Q: What does HSE06 give for a Mg-on-Ti substitution in Ti<sub>2</sub>AlC MAX phase (P6<sub>3</sub>/mmc) (1 in 16)?
A: The energy of substitution is 2.73 eV.

Task: estimate the PBEsol result for As1 Pd1 Rh1 (P4/nmm).
Answer: DOS within ~0.2 eV of E<sub>F</sub> 0.147 states/eV per atom

Q: What does PBEsol give for neutral antisite B on the S sublattice (site 3 of 6) in Ag9 B1 S6 (P1) (32-atom cell, from the pure elements)?
A: The defect formation energy is 2.41 eV.

Q: What does r²SCAN give for a neutral missing K atom in H6 Ir1 K1 Pb1 (P3m1) (72-atom cell)?
A: The average outward movement of the atoms coordinating the defect site is -0.050 angstrom and the displacement d<sub>max</sub> of the most displaced host atom is 0.714 angstrom.

Q: What does AM05 give for Ni2 Si2 Zr1 (I4/mmm)?
A: The DOS within ~0.4 eV of E<sub>F</sub> is 0.598 states/eV per atom.

Task: estimate the r²SCAN result for the (101) face of theta-Al<sub>2</sub>Cu (I4/mcm) (9.4 Å film).
Answer: surface energy 1.23 J/m2

Task: estimate the HSE06 result for α-PbO2-type SnO<sub>2</sub> (Pbcn).
Answer: cell volume per atom 11.8 Å3/atom
Experiment gives SnO2 (P42/mnm) a volume of 11.91 Å³/atom (diffraction).

Q: What does HSE06 give for O4 Si1 Sn1 (P6<sub>3</sub>)?
A: The cell volume per atom is 19.6 Å3/atom.

Task: estimate the PBEsol result for a neutral Si vacancy in Ca3CuIn3Si2 (P31m) (27-atom cell, from the pure elements).
Answer: defect formation energy 0.75 eV

Q: What does LDA give for V substituting for W (next to 1 S and 5 Se) in TaW3S3Se5 (P1) (1 in 6) (remark: doubtful: it includes the strain energy of another functional's geometry)?
A: The energy of substitution is -0.38 eV.

Q: What does r²SCAN give for the (101) face of Ga4 Sc1 V2 (I4/mmm) (8.0 Å film)?
A: The vacuum work function is 4.77 eV.

Q: What does PBEsol give for K2 Ni4 Se3 Te1 (Amm2)?
A: The DOS within ~0.4 eV of E<sub>F</sub> is 1.024 states/eV per atom, the maximum phonon frequency at Γ (simulation cell) is 237.8 1/cm and the alloy formation enthalpy from the I4/mmm parent compounds KNi<sub>2</sub>Te<sub>2</sub> and KNi<sub>2</sub>Se<sub>2</sub> is 4.265 meV/atom.